First-principles data

## InCuGeS4 (I-4), +3% biaxial strain in the (100) plane, other dimensions held
DFT-PBEsol results
remark: without LO-TO splitting
highest zone-center phonon frequency: 359 cm-1

## TiTaSi2As2 (P4mm)
DFT-r2SCAN results
density: 7.588 g/cm³
mean distance to the nearest neighbour: 2.597 Å
lattice constant a: 3.480 Å
lattice constant c: 7.858 Å
mean distance from the Ti site to its 9 nearest neighbours: 2.663 Å

## Pt2Ge2TeS (P21), at 5 GPa
PBE0-1/3+SOC results
computed band gap: 1.80 eV

## Zn2Cd2SeS3 (P1)
DFT-PBEsol results
formation energy: -0.61 eV/atom

## VRhBa2O6 (Fm-3m)
DFT-PBEsol results
formation energy: -2.32 eV/atom

## Zr2CaSrO6 (Imm2)
DFT-PBEsol results
volume: 13.3 Å³/atom

## MoSi2 (P4/mmm), on the lattice of MoAl2
HISS results
density of states within about 0.2 eV of the Fermi level: 0.531 states/eV per atom

## Nb2HfSi2C5 (R3m)
DFT (LDA) results
density of states within about 0.2 eV of the Fermi level: 0.378 states/eV per atom

## Ba6SiGeO2 (Imm2), at 2 GPa
DFT-HSE06 results
lowest optical phonon at the zone centre (negative if imaginary): 11.34 cm⁻¹

## HfZrO4 (I-4m2), +1.5% biaxial strain in the (001) plane
vdW-DF-C09 results
volume: 14.3 Å³/atom

## MAX-phase InZr2N, -1.5% biaxial strain in the (0001) plane
DFT-HSE06 results
lowest optical phonon at the zone centre (negative if imaginary): 66.38 cm⁻¹

## PtSnS2Se2 (Imm2)
optB88-vdW results
computed band gap: 0.38 eV

## ScSeF (C2/m), +2.25% biaxial strain in the (001) plane
vdW-DF results
lowest optical phonon at the zone centre (negative if imaginary): 82.02 cm⁻¹

## MgMn2Hg2Te5 (Imm2), on the lattice of MgCd2Hg2Te5
DFT-HSE06 results
largest spin moment on one atom: 4.689 μB

## Zr2N (R-3m)
DFT-r2SCAN results
formation energy: -1.34 eV/atom

## Ti6BP2 (P-62m)
DFT-PBEsol results
density of states within about 0.2 eV of the Fermi level: 0.340 states/eV per atom
shear modulus (Hill average): 119.8 GPa
Young's modulus (Hill average): 292.6 GPa
elastic constant C11: 341.9 GPa
elastic constant C12: 103.9 GPa
elastic constant C13: 100.5 GPa

## Ir2LaB2N (I4/mmm)
HSE03 results
elastic constant C33: 376.9 GPa
elastic constant C44: 96.34 GPa
Poisson's ratio (Hill average): 0.313
longitudinal speed of sound in a polycrystal: 5.623 km/s
transverse speed of sound in a polycrystal: 2.936 km/s
elastic Debye temperature: 419.6 K

## Ru2Ni (P-3m1), +0.8% biaxial strain in the (0001) plane
DFT-r2SCAN results
lattice constant a: 2.663 Å
lattice constant c: 6.293 Å
density: 11.21 g/cm³
mean distance to the nearest neighbour: 2.599 Å
shortest distance from Ru to its first shell of neighbours: 2.597 Å
longest distance from Ru to its first shell of neighbours: 2.663 Å

## Hg5SSeTe3 (R3m), +2% uniaxial strain along [0001], other dimensions held
DFT-r2SCAN results
energy relative to the unstrained cell: 2.914 meV/atom
uniaxial stress, positive in tension: 1.431 GPa

## CdKSbBr3Cl3 (P1)
DFT-PBEsol results
volume: 32.6 Å³/atom

## karrooite (MgTi2O5) (Cmcm)
DFT (LDA) results
volume: 11.0 Å³/atom
expt.: volume = 11.37 Å³/atom (diffraction)

## Hg2STe (I-42d)
DFT-PBEsol results
remark: without LO-TO splitting
highest zone-center phonon frequency: 252 cm-1

## ZnYNS (R-3m)
r2SCAN+D3(BJ) results
volume: 17.4 Å³/atom

## Nb3Sb (Pm-3n), +2.4% biaxial strain in the (110) plane
DFT-r2SCAN results
phonon-limited resistivity at 300 K: 80.1 μΩ cm
expt.: unstrained Nb3Sb (Pm-3n): resistivity = 72 μΩ cm (single crystal, 300 K, four-probe ac)

## orthorhombic Cu2GeSe3 (Imm2)
DFT-r2SCAN results
density of states within about 0.2 eV of the Fermi level: 0.127 states/eV per atom

## Al2RuTi (F-43m)
DFT-PBEsol results
bulk modulus: 172 GPa

## Zn2Nb3 (I4/mmm)
DFT-PBEsol results
density of states within about 0.2 eV of the Fermi level: 0.795 states/eV per atom
shear modulus (Hill average): 21.79 GPa
Young's modulus (Hill average): 62.16 GPa
elastic constant C11: 195.7 GPa
elastic constant C12: 126.4 GPa
elastic constant C13: 105.0 GPa

## Al2BPAs2 (P3m1), +1% biaxial strain in the (0001) plane
PBEsol on HSE06 bands + SOC results
electron mobility at 300 K (mean over directions): 669.9 cm²/(V s)
electron mobility at 300 K (in the strained plane, on average): 875.9 cm²/(V s)
electron mobility at 300 K (normal to the strained plane): 258.0 cm²/(V s)
hole mobility at 300 K (mean over directions): 305.4 cm²/(V s)
hole mobility at 300 K (in the strained plane, on average): 387.7 cm²/(V s)
hole mobility at 300 K (normal to the strained plane): 140.8 cm²/(V s)

## Cu3HfS4 (P-43m), on the lattice of HfAg3S4
mBEEF results
density of states within about 0.2 eV of the Fermi level: 1.050 states/eV per atom

## In2TlH3F6 (C2/m)
DFT-HSE06 results
computed band gap: 3.24 eV

## Hf2SrBaO6 (R3), at 2.5 GPa
DFT-r2SCAN results
change in volume: -2.083 %

## Ge2S3Te (Pmn21)
r2SCAN+rVV10 results
density of states within about 0.4 eV of the Fermi level: 0.181 states/eV per atom